First-principles data

r2SCAN gives a Zn atom occupying a Ni lattice site (site 5 of 5) in PtNi12Sb3 (space group #123) (4.17% Zn) an a of 3.676 Å, a c of 14.79 Å, a mean distance between the dopant and its 12 nearest neighbours of 2.635 Å and a volumetric strain based on volume per atom of 1.133 %.

r2SCAN gives a Mg atom occupying an In lattice site in SrScPt2In (space group #119) (1 in 5) an a of 4.360 Å, a c of 11.98 Å, a mean distance between the dopant and its 8 nearest neighbours of 2.900 Å and a volumetric strain based on volume per atom of -0.415 %.

r2SCAN predicts that I substituting for Te in AgBiTe2 (space group R-3m) (1 in 14) has an a of 4.413 Å, a c of 21.26 Å, a mean distance between the dopant and its 6 nearest neighbours of 3.243 Å and a volumetric strain based on volume per atom of 0.877 %.

PBEsol gives F substituting for O in PbFCl-type EuOCl (space group P4/nmm) (1 in 8) an a of 3.931 Å, a c of 6.728 Å, a mean distance between the dopant and its 4 nearest neighbours of 2.388 Å and a volumetric strain based on volume per atom of 0.999 %.

r2SCAN predicts that Ba8Au5Ag (space group I-4) has an a of 10.15 Å and a c of 10.12 Å.

r2SCAN predicts that Cu2OCl2 (space group #70) has an a of 7.550 Å, a unit-cell edge length b of 9.610 Å and a c of 9.799 Å. Experiment gives it a = 7.448, b = 9.599, c = 9.689 Å (293 K, diffraction, on the paper's own axes).

r2SCAN predicts that Mn2FePdNi2 (space group #99) has an a of 2.791 Å, a c of 9.902 Å, a calculated density of 8.387 g/cm³, an average nearest-neighbor distance ⟨dNN⟩ of 2.538 Å and a minimum nearest-neighbour distance of 2.498 Å.

r2SCAN predicts that a La atom occupying a Ba lattice site (6-fold site) in Ba5Co5O14 (space group #164) (1 in 5) has an a of 5.646 Å, a c of 11.57 Å, a mean distance between the dopant and its 6 nearest neighbours of 2.556 Å and a volumetric strain based on volume per atom of -2.325 %.

r2SCAN+D3(BJ) gives ordered Hf0.8Zr0.2S1.8Te0.2 (space group #156) an a of 3.666 Å and a c of 29.89 Å.

r2SCAN predicts that Pd2Sn (space group #62) has an a of 5.703 Å, a unit-cell edge length b of 4.338 Å and a c of 8.151 Å. As measured, it has a = 5.662 Å (X-ray diffraction, on the paper's own axes).

r2SCAN predicts that a Pb atom occupying an Ag lattice site (10-fold site) in LaAg9Zn3 (space group #2) (1 in 18) has an a of 5.300 Å, a unit-cell edge length b of 7.072 Å, a c of 7.280 Å, a mean distance between the dopant and its 10 nearest neighbours of 2.924 Å and a volumetric strain based on volume per atom of 2.425 %.

r2SCAN predicts that In substituting for Ge in Cs2GeSb2 (space group C2/c) (1 in 6) has an a of 10.86 Å, a unit-cell edge length b of 15.49 Å, a c of 7.280 Å, a mean distance between the dopant and its 4 nearest neighbours of 2.873 Å and a volumetric strain based on volume per atom of 1.064 %.

r2SCAN predicts that a Zn atom occupying a Cu lattice site in CuAu-ordered copper aluminum disulfide (1 in 16) has an a of 3.716 Å, a c of 5.331 Å, a mean distance between the dopant and its 4 nearest neighbours of 2.327 Å and a volumetric strain based on volume per atom of 0.461 %.

r2SCAN predicts that MgCd2ZnO4 (space group Cm) has an a of 12.46 Å, a unit-cell edge length b of 3.398 Å and a c of 11.90 Å.

r2SCAN predicts that CuGe2As3 (space group #9) has an a of 6.845 Å, a unit-cell edge length b of 11.90 Å and a c of 6.856 Å.

r2SCAN gives Sn3P2Se6 (space group #147) an a of 7.291 Å, a c of 6.590 Å, a calculated density of 4.882 g/cm³, an average nearest-neighbor distance ⟨dNN⟩ of 2.466 Å and a Sn–neighbour distance averaged over the 6 closest atoms of 3.058 Å.